Simulation summary

At the LDA level, the ordered PbS0.6Te0.4(11-20) surface (space group #166) (8.6 Å film) shows an ionisation energy of 4.92 eV.

At the GGA-PBEsol level, a (100)-oriented surface of CoCu intermetallic (space group #12) (12.1 Å film) shows a calculated band gap of 0.00 eV.

At the LDA level, a (001)-oriented surface of titanium selenide (TiSe) (space group #62) (9.3 Å film) shows a DOS near E_F (about ±0.2 eV) of 1.396 states/eV per atom.

In the lab, GeO2 (P42/mnm) shows a volume of 9.26 Å³/atom (diffraction). At the r²SCAN level, alpha-cristobalite GeO2 (space group #92) shows an average volume per atom of 14.7 Å³ per atom.

At the GGA-PBEsol level, the MoSiO4(100) surface (space group #65) (9.5 Å film) shows a surface formation energy of 1.59 J m-2.

According to PET-OMAD-S (machine-learned potential), the point defect Sb_Ge in molybdenum aluminum germanide (MoAlGe) (space group #153) (1 in 9) has an energy of substitution of 0.60 eV.

At the GGA-PBE level, a (001) slab of chromium boride (CrB) (about 7 Å thick) (remark: doubtful) shows a DOS near E_F (about ±0.2 eV) of 1.021 states/eV per atom.

According to PET-OMAD-S+D3(BJ) (machine-learned potential), SnPtS3Se (space group Pm) has a G_Hill of 32.41 GPa, a Hill-averaged Young's modulus of 82.39 GPa and a Hill-averaged Poisson ratio of 0.271.

At the r²SCAN+rVV10 level, ordered Sn0.5Ge0.5O (space group #99) shows an average volume per atom of 15.3 Å³ per atom.

According to GGA-PBE, a neutral Li interstitial in Mg4CdS5 (space group Cm) (30-atom cell) has a maximum change in position of a host atom of 0.148 Å.

According to PW91, the point defect As_O (next to 2 Nb and 1 Ta) in tantalum niobium oxide (TaNbO5) (space group #31) (1 in 20) (remark: doubtful: the moment doesn't fit the electron count, so bands are partly filled on this k-mesh) has a total spin magnetic moment of the cell of 0.539 μB and a maximum site-projected spin moment of 0.163 μB.

According to PET-OMat-S (machine-learned potential), the neutral point defect N_C in Ta4CN (space group #164) (24-atom cell, from the pure elements) has an energy of formation of -0.79 eV.

According to LDA, the neutral point defect P_i in ordered Ga0.5Al0.5P0.25As0.75 (space group #156) (32-atom cell, from the pure elements) (remark: doubtful: it includes the strain energy of another functional's geometry) has an energy of formation of 2.19 eV.

According to GGA-PBEsol, barium tin lead oxide (Ba2SnPbO6) (space group #87) has a hole eff. mass (directional harmonic avg.) of 1.387 m_e and a highest Γ-point phonon frequency of the simulation cell of 663.9 cm-1.

At the r²SCAN+rVV10 level, the neutral point defect Vac_Pt in PtNiGeSi (space group #11) (32-atom cell) shows a DOS near E_F (about ±0.4 eV) of 0.353 states/eV per atom.

According to GGA-PBE, the neutral point defect Si_N (next to 3 Si) in ordered Ge0.5Si2.5N4 (space group #82) (28-atom cell) has an average outward displacement of the defect's nearest neighbors of 0.347 Å and a maximum change in position of a host atom of 0.490 Å.